Simulation summary

* orthorhombic BiNbO4 (Cmc2_1, #36), [010] axis strained uniaxially by +2.25%: HISS calculated minimum direct band gap 4.512 eV, strain energy 2.415 meV/atom, σ_uniaxial (tensile > 0) 2.550 GPa; vs experimental value: unstrained BiNbO4 (P-1): band gap 3.36 eV (powder, diffuse reflectance)